Compound; Space group; Case; Functional; Remark; Result; lab value
MnCdSe2; Pm, #6; +2% biaxial strain in the (100) plane; PBE0; -; net spin moment 0.00 μB/atom; -
Cd6S3SeTe2; P3m1; +3% biaxial strain in the (0001) plane; PBE; -; "elastic strain energy 10.86 meV atom⁻¹; average in-plane stress (tensile positive) 2.037 GPa"; -
hexagonal trirubidium antimonide; P63/mmc, #194; -; PBE0@PBE; -; theoretical VBM–CBM gap 1.27 eV; Rb3Sb (cubic): band gap 1.0 eV (p-type)
NiPtCoW; Pmmm, #47; +0.8% biaxial strain in the (001) plane; PBEsol; -; "maximum distance from W to its first-shell neighbors 2.679 Å; strain perpendicular to the (001) plane -0.831 %"; -
Ir2CoRuSi8; P2/m, #10; -3% uniaxial strain along [010]; PBE; -; "cell length a 7.099 Å; b 3.768 Å; lattice constant c 7.125 Å; density 7.223 g/cm³; mean distance to the closest neighbouring atom 2.368 Å; shortest Ru–X distance (X in the first shell) 2.414 Å"; -
Si7C; P-43m; +1.6% biaxial strain in the (111) plane, other dimensions held; GFN1-xTB (tight binding); -; "electronic density of states near the Fermi level (within about 0.2 eV) 0.137 states/eV per atom; elastic strain energy 7.305 meV atom⁻¹; average in-plane stress (tensile positive) 3.748 GPa"; -
TiSnO2S; P4/mmm, #123; -; optB88-vdW; -; electronic density of states near the Fermi level (within about 0.2 eV) 0.078 states/eV per atom; -
SnZn2SiO6; R3, #146; +1.6% biaxial strain in the (0001) plane; PBEsol; -; V/N 10.4 A^3/atom; -
PtCo3Si4; Amm2; +0.5% biaxial strain in the (010) plane; PBEsol; -; net spin moment 0.16 μB/atom; -
Sn3Si; P3m1, #156; -2.25% uniaxial strain along [0001]; SCAN; -; electronic density of states near the Fermi level (within about 0.2 eV) 0.064 states/eV per atom; -
NbTlCs4Br12; R-3m, #166; -; SevenNet-l3i5 (machine-learned potential); -; "G_VRH 3.18 GPa; Young's modulus (Voigt–Reuss–Hill average) 8.32 GPa; C11 11.44 GPa; C12 4.77 GPa; C13 4.86 GPa; C33 13.46 GPa"; -
SnIn; P63/mmc, #194; -1% biaxial strain in the (11-20) plane; PBE+D3; doubtful; "electronic density of states near the Fermi level (within about 0.2 eV) 0.556 states/eV per atom; ⟨vF⟩ 10.63 10⁵ m/s"; -
BeVMn; Ama2; +0.5% biaxial strain in the (001) plane; PBEsol; -; V/N 10.5 A^3/atom; -
Pb2SeTe; P2/m, #10; P4/mmm order; r²SCAN; -; V/N 32.4 A^3/atom; -
CoCuSi2; Pmn21; -; revTPSS; -; electronic density of states near the Fermi level (within about 0.2 eV) 0.385 states/eV per atom; -
SnZrHfGeO8; Pm, #6; -; PBEsol; -; theoretical smallest valence-to-conduction band gap at the same k-point 2.042 eV; -
Nb4CN2; I4/mmm; +1.5% biaxial strain in the (001) plane; PBEsol; -; electronic density of states near the Fermi level (within about 0.2 eV) 0.478 states/eV per atom; -
MoAsBr; R3m, #160; at 2 GPa; PBE+D3(BJ); without LO-TO splitting; highest optical phonon frequency at Γ 312 cm-1; -
zinc-blende SiGe; F-43m, #216; -; r²SCAN; -; V/N 21.3 A^3/atom; -
Cd4KAs3; R-3m, #166; -; r²SCAN; -; formation energy from the elements -0.36 eV/atom; -
NaAg4Br5; C2/m; +2.4% biaxial strain in the (001) plane; PBE; -; "cell length a 14.06 Å; b 4.277 Å; lattice constant c 10.01 Å; density 5.482 g/cm³; mean distance to the closest neighbouring atom 2.863 Å; shortest Ag–X distance (X in the first shell) 2.837 Å"; -
nickel disilicide; P-3m1, #164; -; PBEsol; -; electronic density of states near the Fermi level (within about 0.2 eV) 0.286 states/eV per atom; -
HgNiP2O7; C2/c; -; PBE+U; -; "cell length a 14.52 Å; b 4.851 Å; lattice constant c 8.940 Å; angle between the a and c axes of the conventional cell 101.1 deg"; -
wurtzite carborundum; -; +1% biaxial strain in the (0001) plane; r²SCAN; -; V/N 10.6 A^3/atom; unstrained SiC (P63mc): volume 10.34 Å³/atom (diffraction)
Y2ScAlO6; P-6m2; +0.5% biaxial strain in the (0001) plane; MACE-MPA-0 (machine-learned potential); -; wavenumber of the lowest-lying optical phonon at the Brillouin zone centre (negative if imaginary) 101.0 cm-1; -
tellurium-I; -; +1.6% uniaxial strain along [11-20], other dimensions held; PBEsol+D3; -; "elastic strain energy 2.209 meV atom⁻¹; uniaxial tensile stress (negative in compression) 1.299 GPa"; -
PtVTe4; P-3m1, #164; -; PET-OMat-S (machine-learned potential); -; V/N 26.5 A^3/atom; -
W3TaCN3; P3m1, #156; -; r²SCAN; doubtful: it includes the strain energy of another functional's geometry; formation energy from the elements -0.42 eV/atom; -
Ta5NbN6; Cm; -0.5% biaxial strain in the (010) plane; PBE; -; "electronic density of states near the Fermi level (within about 0.4 eV) 0.116 states/eV per atom; elastic strain energy 1.292 meV atom⁻¹; average in-plane stress (tensile positive) -3.328 GPa"; -
thiospinel nickel cobalt sulphide; -; +1.5% uniaxial strain along [001]; PBEsol; -; theoretical VBM–CBM gap 0.00 eV; unstrained NiCo2S4 (spinel, Fd-3m): band gap 0 eV (metallic, no gap)
NaInCl4; R-3m; -; PBE; -; "density 3.090 g/cm³; mean distance to the closest neighbouring atom 2.678 Å; cell length a 4.999 Å; lattice constant c 20.83 Å; average distance from the Cl site to its first coordination shell 3.069 Å"; -
GST-124; R3m, #160; -1.5% biaxial strain in the (0001) plane; rev-vdW-DF2; -; "elastic strain energy 3.463 meV atom⁻¹; average in-plane stress (tensile positive) -1.155 GPa"; -